We ran MS2 on wurtzite MgTe (P63mc, No. 186) and found that its calculated maximum gap around the Fermi energy is 3.060 eV and its calculated E_LUMO − E_HOMO is 3.060 eV. When it is measured, the band gap is 3.49 eV (β, wurtzite, direct).
We ran PBEsol on substitutional oxygen on the nitrogen site (O_N) (next to 3 Sc and 3 Y) in Y2Sc3N5 (C2/m, No. 12) (1-in-15 replacement) (remark: doubtful) and found that its ΔE_sub is -3.39 eV.
We ran LDA on TiN and found that its density of states N(E) averaged over approximately E_F ± 0.2 eV is 0.405 states/eV per atom and its mean Fermi speed is 7.264 10⁵ m/s.
When a (100)-oriented Ga2AlPAs2 surface (I-4m2, No. 119) (7.9 Å thin film) is calculated with r2SCAN (remark: doubtful: it includes the strain energy of another functional's geometry), the γ_surf is 0.81 J m⁻².
We ran AM05 on Cu substituting for Ni in Co3NiSi8 (I4/mmm) (1 in 4) and found that its density of states N(E) averaged over approximately E_F ± 0.4 eV is 0.250 states/eV per atom.
When hcp Tc (P63/mmc, No. 194) is calculated with PW91 (remark: doubtful), the mean Fermi speed is 5.015 10⁵ m/s.
When Pb2SSe (Pmn21, No. 31) is calculated with PBE (remark: doubtful: it includes the strain energy of another functional's geometry), the ΔE_f is -0.54 eV atom⁻¹.
When the (001) surface of pyrite FeS2 (Pa-3) (10.6 Å film) is calculated with PBE (remark: doubtful), the conduction band minimum below the vacuum level is 4.32 eV.
We ran PBEsol on In3P2Sb (I-4m2, No. 119) and found that its volume per atom is 28.1 A^3/atom.
We ran r2SCAN on substitutional cobalt on the silicon site (Co_Si) (next to 1 Si and 3 Sn) in Si3CSn2 (P3m1, No. 156) (1-in-12 replacement) and found that its ΔE_sub is 1.08 eV.
We ran PBEsol on a (010)-oriented HfTiN surface (Cmmm, No. 65) (7.5 Å thin film) and found that its density of states N(E) averaged over approximately E_F ± 0.2 eV is 0.931 states/eV per atom.
We ran optB88-vdW on a neutral boron interstitial (B_i) in C15 HfZn2 (Fd-3m, No. 227) (24-atom supercell, Zn-rich conditions) (remark: doubtful: it includes the strain energy of another functional's geometry) and found that its E_f is 1.38 eV.
When substitutional gallium on the tin site (Ga_Sn) in MgSnO3 (R32, No. 155) (12.5% Ga-doped) is calculated with PBEsol, the cell parameter a is 5.233 Å, the c-axis lattice parameter is 14.14 Å, the avg. dopant–NN distance (6 neighbors) is 2.037 Å and the relative variation of the volume per atom is -1.224 %.
When HfZr2CN2 (I4mm) is calculated with PBE, the elastic constant C33 is 505.2 GPa and the elastic constant C44 is 152.9 GPa.
We ran HSE06@PBE on HfZr2GeO8 (P2/m, No. 10) and found that its calculated bandgap is 4.15 eV.
When beta-BiAsO4 is calculated with SevenNet-0 (machine-learned potential), the volume per atom is 13.1 A^3/atom. In the lab, it shows a volume of 12.58 Å³/atom (diffraction).
We ran PBEsol on a neutral Ge vacancy (next to 2 Ge and 2 Sn) in SnGe3 (P-4m2) (32-atom cell) and found that its average outward displacement of the defect's nearest neighbors is -0.401 Å and its maximum atomic displacement in the host lattice is 0.546 Å.
When a (010)-oriented orthorhombic Mo2C surface (12.0 Å thin film) is calculated with MACE-MPA-0 (machine-learned potential), the γ_surf is 2.95 J m⁻².
When Ta2NbAl9 (C2/m, No. 12) is calculated with SevenNet-0 (machine-learned potential) (remark: without LO-TO splitting), the top zone-centre optical mode is 332 1/cm.
We ran PBE+D3(BJ) on a neutral gallium vacancy (V_Ga) (site 2 of 3) in InGa3Se4 (P21/m, No. 11) (simulation box of 32 atoms) (remark: doubtful) and found that its calculated maximum gap around the Fermi energy is 0.419 eV.
When CdZn2O3 (Cmc21) is calculated with r2SCAN, the cell parameter a is 3.326 Å, the lattice parameter b is 17.74 Å and the c-axis lattice parameter is 5.341 Å.
When a neutral sodium vacancy (V_Na) (site 1 of 4) in Na6Cl5I (Cmmm, No. 65) (simulation box of 24 atoms) is calculated with PBEsol, the net spin magnetisation per cell is 1 Bohr magnetons and the maximum atom-resolved spin moment is 0.164 Bohr magnetons.
When a neutral molybdenum vacancy (V_Mo) in NbMoAl10 (R-3, No. 148) (simulation box of 48 atoms) is calculated with rVV10, the density of states N(E) averaged over approximately E_F ± 0.4 eV is 0.277 states/eV per atom.
We ran PW91 on a (110)-oriented B33 ZrNi surface (6.3 Å thin film) and found that its density of states N(E) averaged over approximately E_F ± 0.2 eV is 0.938 states/eV per atom.
When Sn substituting for Ti in Sr2TiFeO6 (P4/mmm) (1 in 4) is calculated with PBEsol, the cell parameter a is 3.862 Å, the c-axis lattice parameter is 7.696 Å, the avg. dopant–NN distance (6 neighbors) is 2.021 Å and the relative variation of the volume per atom is 1.514 %.
We ran MACE-MPA-0 (machine-learned potential) on Mg2Zn2S3Te (Amm2) and found that its ΔE_f is -0.94 eV atom⁻¹.
When CsInSe3 (P21/c, No. 14) is calculated with LDA, the calculated lowest direct band-gap energy E_dir is 1.250 eV.
We ran HSEsol on a 2D sheet of HfZrS4 (P2/m, No. 10) (thickness of 2 layers) and found that its conduction band minimum below the vacuum level is 5.19 eV.
We ran PET-OMAD-S (machine-learned potential) on MgSnN2 (P3m1) and found that its ΔE_f is -0.35 eV atom⁻¹.
We ran revPBE on a (11-20)-oriented Ga3Al2P5 surface (R3m, No. 160) (5.8 Å thin film) and found that its VBM depth below vacuum is 5.33 eV.
We ran HSE03 on a (11-20)-oriented SnGe4SeTe4 surface (R3m, No. 160) (4.2 Å thin film) and found that its calculated lowest direct band-gap energy E_dir is 1.221 eV.
We ran PBEsol on Zr2NiPtGe2 (P-4m2, No. 115) and found that its hole effective mass (harmonic mean over directions) is 0.535 mₑ.